Calculated properties

Au<sub>8</sub>Cu<sub>7</sub>Mo (Fmmm, #69), small pair separation
functional: r²SCAN+SOC
remark: doubtful: it includes the strain energy of another functional's geometry
E<sub>int</sub> of the pair (< 0 for attraction): -1.532 eV

Sr<sub>3</sub>InO (Pmma, #51), V<sub>O</sub><sup>×</sup> defect, vs. pure elements, 30 atoms/cell
functional: MACE-MPA-0 (machine-learned potential)
defect formation energy: 5.6 eV

Ga7As5Sb2 (Cm), S substituting for Sb (site 1 of 2), 1 in 6
functional: DFT-r2SCAN
length of lattice vector a: 7.100 angstrom
length of lattice vector b: 4.092 angstrom
c lattice constant: 23.51 angstrom
⟨d<sub>NN</sub>⟩ (dopant site, 4-fold coordination): 2.478 angstrom
volume change per atom: -0.892 %

HfTiNiSi<sub>3</sub> (Amm2, #38)
functional: DFT-r2SCAN
computed band gap: 0.0 eV

MgPtZn (F-43m, #216)
functional: SevenNet-l3i5 (machine-learned potential)
average volume per atom: 19 A^3/atom

VNb<sub>2</sub>TaO<sub>8</sub>(0 1 0) surface (Imm2, #44), thickness t = 6.8 Å
functional: DFT-HSE06
remark: not the ground state
magnetic moment per atom: 0.2 μB per atom

Pd<sub>3</sub>S(1 0 0) surface (Cmcm, #63), thickness t = 14.6 Å
functional: r²SCAN+SOC
DOS within ~0.2 eV of E<sub>F</sub>: 0.432 states/eV per atom

VSb<sub>3</sub>Se<sub>8</sub> (R-3m, #166)
functional: r²SCAN+D3(BJ)
average volume per atom: 26 A^3/atom

Ruddlesden–Popper Sr<sub>3</sub>Ti<sub>2</sub>O<sub>7</sub>, Sn<sub>Ti</sub> defect, substituted fraction x = 1/8
functional: DFT-HSE06
computed widest band gap in the vicinity of the Fermi level: 3.472 eV
computed energy gap between occupied and unoccupied states: 3.472 eV
measured: undoped Sr3Ti2O7 (I4/mmm): band gap 3.44 eV (powder, 295 K, diffuse reflectance)

Hf<sub>2</sub>S (P6<sub>3</sub>/mmc, #194), Mn<sub>Hf</sub> defect, substituted fraction x = 1/16
functional: DFT-r2SCAN
DOS within ~0.4 eV of E<sub>F</sub>: 0.327 states/eV per atom
spin polarization near the Fermi level: 2.90 %
net spin magnetisation per cell: 4.481 μ_B
highest spin magnetic moment among all atomic sites: 4.152 μ_B

Ir<sub>4</sub>Co, slab cut parallel to the (0001) plane, roughly 11 Å in thickness, corresponding to a {111} face of the cubic parent
functional: PBEsol+DMFT
max. long-lived d moment (PM state): 0.647 μ_B
largest instantaneous d-shell moment m<sub>inst</sub>: 1.579 μ_B
QP mass enhancement: 1.304

Ti<sub>2</sub>Ga<sub>5</sub>(1 0 0) surface (P4/mbm, #127), thickness t = 13.6 Å
functional: DFT-HSE06
DOS within ~0.2 eV of E<sub>F</sub>: 0.526 states/eV per atom

Ta<sub>3</sub>TeI<sub>7</sub> (P6<sub>3</sub>mc, #186), Se<sub>I</sub> defect (site 2 of 3), substituted fraction x = 1/28
functional: HSE06+D3(BJ)
remark: doubtful: it includes the strain energy of another functional's geometry
substitution energy: 0.2 eV

LaPt<sub>3</sub>Sb (I4mm, #107), V<sub>Pt</sub><sup>×</sup> defect (9-fold site), vs. pure elements, 25 atoms/cell
functional: DFT-PBEsol
defect formation energy: 1.8 eV

Nb<sub>5</sub>WMn<sub>4</sub>(1 0 1) surface (P4/mmm, #123), thickness t = 12.0 Å
functional: DFT-HSE06
remark: doubtful: it includes the strain energy of another functional's geometry
surface energy: 1.9 J/m^2

TaRu<sub>5</sub> (C2/c, #15)
functional: DFT-r2SCAN
DOS within ~0.4 eV of E<sub>F</sub>: 0.952 states/eV per atom